## ZnN2H4Se (P21)
r²SCAN results
enthalpy of formation: -0.30 eV per atom

## MnFe2Ni9 (P-3m1), -0.75% biaxial strain in the (0001) plane
MEAM (force field) results
energy difference ΔE with respect to the unstrained lattice: 1.436 meV per atom
average in-plane stress (tensile positive): -2.784 GPa

## In4Ga2P3As3 (Cm), +2% uniaxial strain along [001]
PET-OMat-S (machine-learned potential) results
volume per atom: 26.2 Å^3/atom

## GeTiO4 (Cmmm)
revPBE results
volume per atom: 10.6 Å^3/atom

## SrC2N2Se2 (C2/c), -3.6% uniaxial strain along [001], other dimensions held
GGA-PBEsol results
remark: doubtful
hole effective mass m_h* harmonically averaged over directions: 1.999 m_0

## Ga3Al3P4As2 (Pmm2)
HSE06@PBE results
calculated band gap: 2.00 eV

## LaYNb2O8 (P2), +0.75% biaxial strain in the (100) plane
r²SCAN results
hole effective mass m_h* harmonically averaged over directions: 1.978 m_0
energy difference ΔE with respect to the unstrained lattice: 0.952 meV per atom
average in-plane stress (tensile positive): 1.828 GPa

## In4AlAs5 (R3m)
r²SCAN results
remark: doubtful: it includes the strain energy of another functional's geometry
enthalpy of formation: -0.42 eV per atom

## HfN (P63/mmc), -3% biaxial strain in the (0001) plane, other dimensions held
GGA-PBE results
calculated band gap: 0.00 eV
lab value: unstrained HfN (Fm-3m): band gap 0 eV (a metal, no gap)

## PbZnSSe (P3m1)
HSE06@PBE results
calculated minimum vertical band gap: 1.060 eV

## CoNi2Cu (P2/m), -2.4% biaxial strain in the (010) plane
GGA-PBEsol results
remark: doubtful
lattice strain Δd/d_0 of the (010) planes: 1.903 %

## Pb2SSe (Pmm2)
GGA-PBEsol results
volume per atom: 27.1 Å^3/atom

## MnCoGe (P6_3/mmc)
r²SCAN results
remark: doubtful: it includes the strain energy of another functional's geometry
enthalpy of formation: -0.16 eV per atom

## HfZr2Nb2N5 (Cm), -1.5% uniaxial strain along [010]
GGA-PBEsol results
D(E) averaged from about 0.2 eV below to about 0.2 eV above E_F: 0.325 states/eV per atom
longitudinal stress in uniaxial tension (+) or compression (−): -6.038 GPa

## CdAl2SnO6 (P-3m1), -0.75% biaxial strain in the (0001) plane
r2SCAN+D3(BJ) results
softest optical mode frequency at q = 0 (negative if unstable): 57.95 cm-1

## Bi2SbTe3 (P3m1)
LDA results
remark: doubtful: the gap is so narrow that the bands may be crossed or inverted
calculated band gap: 0.02 eV

## PbGeCSi (P3m1)
rev-vdW-DF2 results
enthalpy of formation: 0.75 eV per atom

## Sr2HfMnO6 (P4/mmm), -3% uniaxial strain along [001], other dimensions held
GGA-PBE results
remark: not the ground state
magnetization M: 0.30 μ_B/atom

## Hf2ZrCN (R3m)
TPSS results
volume per atom: 14.7 Å^3/atom

## Cu3Au-type PtCu3
r²SCAN results
bulk modulus B_0: 188 GPa

## Rb2CdHfSe4 (P-6m2)
LDA results
D(E) averaged from about 0.2 eV below to about 0.2 eV above E_F: 0.524 states/eV per atom

## CoSnH3 (Cmcm), +3% uniaxial strain along [001]
PBE+D3(BJ) results
lattice constant a: 3.208 angstrom
lattice parameter b: 13.16 angstrom
lattice parameter c: 4.823 angstrom
ρ_calc: 5.892 g/cm³
avg. NN distance r_NN: 1.483 angstrom
minimum distance from Co to its nearest neighbors: 1.592 angstrom

## BiFeO3 (bismuth iron oxide) (R3c), +0.5% biaxial strain in the (0001) plane
MACE-MPA-0 (machine-learned potential) results
remark: not the ground state
volume per atom: 13.2 Å^3/atom
lab value: unstrained BiFeO3 (R3c): volume 12.36 Å³/atom (296 K, diffraction)

## Ba4Ti3O10 (Cmce)
SevenNet-l3i5 (machine-learned potential) results
volume per atom: 14.4 Å^3/atom